Calculated properties

Formula  Symmetry  System  measured  Functional  Remark  Result
Si grown at 850 °C and doped with B to 10^20.04 cm⁻³  -  -  -  HSE (25% exact exchange in Si, 33% in Ge) defect energies with mass action  -  log10 of the holes per cm³ 20.04; supersaturation 0.518 eV
BiPdLi$_2$  F$\bar{4}$3m  -  -  r2SCAN+rVV10  -  density 8.01 g/cm³; energy above competing phases -14 meV/atom; cohesive energy 3.09 eV/atom; states at Fermi level 0.31 per eV per atom
BaSb2  Cmcm  -  -  GGA-PBE  -  density 5.95 g/cm³; energy above competing phases 50 meV/atom; cohesive energy 3.11 eV/atom; states at Fermi level 0.27 per eV per atom
Cu$_2$SmLiP$_2$  P$\bar{3}$m1  (01$\bar{1}$2) surface  -  r²SCAN  -  surface energy 0.83 J/m²
ordered Mg$_{0.8}$Zn$_{0.2}$O  I4/m  -  -  r²SCAN  -  volume 9.4 Å³ per atom
ferrierite-type SiO$_2$ at 270 K and 1 bar  -  pure Kr  -  VASP (PBE-D3)  -  barrier through the crystal 3.39 RT; log10 of the Henry constant in mmol/(g bar) 1.69
lithium aluminum nitride (Li$_3$AlN$_2$)  Ia$\bar{3}$  H interstitial defect  -  r2SCAN, against HSE06's band edges  -  defect's deepest level, from the nearer band edge 1.30 eV; defect's donor level, below the conduction-band bottom 1.30 eV; defect's acceptor level, above the valence-band top 2.85 eV
Bi$_2$CsF$_7$  Immm  -  -  r²SCAN  -  magnetic moment 0.00 μB per atom
indium oxychloride (InOCl)  Pmmn  (001) surface  -  band alignment in G0W0 (on r2SCAN's bands)  -  ionisation energy by G0W0 9.26 eV; electron affinity by G0W0 at the most stable face 4.71 eV
Ca$_5$HO$_4$  I4/m  (001) surface  -  r2SCAN+rVV10  -  work function 3.34 eV
wolframite InTaO4  P2/c  -  -  r²SCAN  -  density 8.23 g/cm³; energy above competing phases -58 meV/atom; cohesive energy 6.25 eV/atom
TiN on 2.6 nm HfO2 and 0.4 nm SiO2, oxygen plane with 2 N  -  -  -  Ours   (PBE)  -  threshold voltage -0.0227 V; log10 of the gate leakage -4.23 A/cm²; effective work function 4.18 eV; work of separation 5.46 J/m²
Th$_2$BiN$_2$  I4/mmm  (103) surface  -  GGA-PBE  -  work function 3.20 eV
Al$_{26}$Ga$_{10}$N$_{36}$ containing strontium as an impurity  -  -  -  VASP (PBE+U)  -  level above the valence edge 1.317 eV; log10 of the hole capture coefficient -9.37 cm³/s; DLTS peak temperature 679 K; radiative electron capture coefficient 0.0746 10⁻¹³ cm³/s
BiIrTe  P21/c  (100) surface  -  r2SCAN+rVV10  -  surface energy 0.87 J/m²
FeMnSr$_2$O$_6$  R$\bar{3}$m  -  -  r2SCAN+U  -  formation energy -2.39 eV per atom
neutral OV defect in 3C-SiC strained by (+1%, +1%, −1%)  -  -  -  r2SCAN with broken-symmetry determinants  -  zero-spin state above the triplet 0.18 eV
hcp zinc  -  -  density 7133 kg/m³ (hcp, 298 K), cohesive energy 1.35 eV per atom (hcp)  r²SCAN  -  density 7.57 g/cm³; energy above competing phases 0 meV/atom; cohesive energy 1.47 eV/atom; states at Fermi level 0.18 per eV per atom
+0.5% strained surface of H$_2$N–Si–CH$_2$–Si–OH dimers  -  -  -  r2SCAN ΔSCF with a full core hole  -  N 1s shift 0.55 eV; Si 2p shift of the right atom 0.78 eV
NdNi2As2  Pnma  -  -  GGA-PBEsol  -  formation energy -0.86 eV per atom
PrRbSe$_2$  R$\bar{3}$m  -  -  HSE  4f levels left out  calculated least direct gap 3.18 eV
Li2PbCl6  R-3  -  -  r2SCAN+rVV10  -  volume 22.9 Å³ per atom
AcPt2Sn2  I4/mmm  -  -  r²SCAN  -  calculated band gap 0.00 eV
PbCuY  F$\bar{4}$3m  -  -  r²SCAN  -  formation energy -0.53 eV per atom
2:1 CN:As mixed monolayer on the silicon face of cubic (3C) SiC(111)  -  -  -  Ours   (r2SCAN)  -  ionisation potential 9.91 eV; electron affinity 8.19 eV
cubic calcium metasilicate perovskite  -  -  -  r²SCAN  -  electronic permittivity by r2SCAN 3.55
TaC on nitride planes Al·Al·Al·Al·Ga·Ga·Al·Ga·Ga·Al on GaN at +0% strain, In in channel plane 2  -  -  -  Ours   (PBE)  planes in order from the GaN  sheet density 0.000 10¹²/cm²; mean barrier height 1.72 eV; least buckling of a nitride plane 0.58 Å
aluminium oxychloride (AlOCl)  Pmmn  -  -  HSE06+D3  -  calculated band gap 7.59 eV
rock salt scandium nitride  -  -  volume 11.39 Å³/atom (diffraction)  GGA-PBE  -  volume 11.5 Å³ per atom
PbBaSi$_2$O$_6$  P2$_1$  -  -  HSE  -  calculated band gap 4.88 eV
Pb$_4$IrCs  P4/nbm  -  -  GGA-PBE  -  volume 35.7 Å³ per atom
LiSnS2  P-3m1  -  -  r2SCAN+rVV10  -  volume 19.4 Å³ per atom